First-principles data

Within HSE06, Na₂MgSiO₄ (space group No. 7) is found to have a calculated smallest direct band-gap energy Eg,dir of 5.69 eV, a crystal density of 2.66 g/cm³ and a decomposition energy (negative if stable) of -17 meV/atom. Th₃Pb (space group No. 221) was studied in r2SCAN (remark: with spin-orbit coupling), where its decomposition energy (negative if stable) equals 89 meV/atom. alpha-AgGaO2 (space group R-3m) was studied in HSE06, where its calculated band gap equals 2.02 eV. Experiment gives it a band gap of 2.5 eV (3-layer polytype, powder, diffuse reflectance). BeGeN₂ (space group No. 33) was studied in HSE06, where its calculated smallest direct band-gap energy Eg,dir equals 5.03 eV. In the lab, BeGeN2 (Pmc21) shows a band gap of 4.9 eV (powder, diffuse reflectance). Al₂Sn₂O₇(112̄) surface (space group No. 15) was studied in r2SCAN, where its VBM depth below vacuum equals 7.35 eV. BaAl₂Te₄(210) surface (space group No. 125) was studied in r2SCAN+rVV10, where its E_surf equals 0.44 J m-2. Within r2SCAN+rVV10, Ag8TiS6 (space group Pna21) is found to have a formation energy from the elements of -0.38 eV/atom. Ti₃₂C₂₄N₈F (space group No. 8) (non-spin-polarized) was studied in r2SCAN, where its formation energy from the elements equals -1.23 eV/atom. Within r2SCAN, the neutral sulfur vacancy in AgPd₂PtS₄ (space group No. 84) (in the sulfur-rich limit) is found to have a formation enthalpy of 2.59 eV. Ti₄TaAl₃ (space group No. 140) was studied in r2SCAN, where its maximum atomic magnetic moment μ_max equals 0.66 μB, its saturation magnetic polarisation Js equals 0.00 T, its abs((N_↑ − N_↓)/(N_↑ + N_↓)) at EF equals 0.00 % and its energy gain of the FM state over the most stable alternative spin configuration equals -15 meV per magnetic atom. Within r2SCAN, double perovskite Ca₃ReO₆ (remark: the magnetic order is undecided) is found to have a maximum atomic magnetic moment μ_max of 0.41 μB, a saturation magnetic polarisation Js of 0.00 T and an energy gain of the FM state over the most stable alternative spin configuration of -1 meV per magnetic atom. Within r2SCAN, triclinic Cu₄O(AsO₄)₂(010) surface is found to have a meta-GGA (r2SCAN) adsorption energy for *H of -0.37 eV. PdAu (space group No. 166) was studied in r2SCAN+rVV10, where its calculated band gap equals 0.00 eV. tetragonal SrTiO₃ was studied in HSE06, where its net spin moment equals 0.00 μ_B/atom. PbSn₄Te₅ (space group No. 139) was studied in r2SCAN+rVV10, where its crystal density equals 6.75 g/cm³, its decomposition energy (negative if stable) equals 4 meV/atom and its cohesive energy equals 3.24 eV/atom. The neutral oxygen vacancy in pyrochlore Gd₂Ru₂O₇ (in the oxygen-rich limit) was studied in r2SCAN+U, where its formation enthalpy equals 3.84 eV. Within r2SCANh, AuSi₃₁ (space group No. 8) is found to have a calculated band gap of 0.00 eV. Within RPBE, Nd₅Te₇(001) surface (space group No. 12) (remark: on the first side of (001), next to Nd) is found to have a DFT-RPBE energy of side-by-side H₂O dissociation products of -0.56 eV. GdAu2 (space group I4/mmm) was studied in the free ion's multiplets, where its free-ion μ_eff of the f ion at 300 K equals 7.9 μB. Within r2SCAN, the (111) surface of LiRh2Sb (space group Fm-3m) is found to have a workfunction of 3.19 eV. The (20-1) surface of Ni8Si2P (space group C2/m) (no spin) was studied in r2SCAN, where its workfunction equals 4.92 eV. NdCu₃Ga₄O₁₂ (space group No. 204) was studied in r2SCAN+U (on a learned potential's structures, which DFT didn't relax again where its forces were small, with any size correction from that potential's own relaxations), where its diffusion barrier of oxygen vacancies along the easiest route equals 1.05 eV. Within HSE06, beta-CdP2 (space group P43212) is found to have a calculated smallest direct band-gap energy Eg,dir of 2.31 eV. When it is measured, the band gap is 2.06 eV (single crystal, 300 K). monazite-type CaSO₄(001) surface was studied in r2SCAN, where its E_surf equals 0.42 J m-2. Within LDA, SrGdBi (space group I4/mmm) is found to have a bulk modulus B of 42 GPa. Ba₇Sb₃O₂ (space group No. 139) was studied in r2SCAN, where its crystal density equals 5.42 g/cm³, its decomposition energy (negative if stable) equals 27 meV/atom, its cohesive energy equals 4.06 eV/atom and its electronic DOS g(EF) equals 0.40 per eV per atom. Interstitial S in Pd9Si2 (space group Pnma) was studied in r2SCAN, where its S binding energy (one added atom) equals 0.20 eV, its ΔV on adding one S atom equals 15.7 Å^3 and its net cell magnetic moment change ΔM for one added S atom equals 0.00 μB. scheelite-type SmAsO₄ was studied in HSE06 (remark: 4f levels left out), where its calculated band gap equals 6.13 eV. Sr₂Pd₃Sb₃ (space group No. 71) was studied in r2SCAN, where its net spin moment equals 0.00 μ_B/atom. Within r2SCAN, dilute-limit Se incorporation in Y₄C₅ (space group No. 55) is found to have a ΔH_sol(Se on C site) of -2.85 eV, a solution energy of Se on the C site at saturation of 1.54 eV and a volume change per Se atom substituting for C of 9.1 Å^3. Within HSE06, CuAu-ordered Ga₂SbAs is found to have a calculated smallest direct band-gap energy Eg,dir of 0.56 eV, a calculated Eg (with SOC) of 0.36 eV, a crystal density of 5.39 g/cm³ and a decomposition energy (negative if stable) of 35 meV/atom. Experiment gives GaAs0.5Sb0.5 (alloy, F-43m) a band gap of 0.81 eV. Within r2SCAN, ZrTi₄N₆ (space group No. 63) is found to have an elongation of the equilibrium crystal habit of 1.08, a flatness of the Wulff construction of 1.01, a relative area of the most exposed facet family in the Wulff construction of 35 %, a weighted surface energy γ̄ (Wulff shape) of 1.73 J m-2 and a formation energy E_f of 5 nm NPs of -1.683 eV/atom.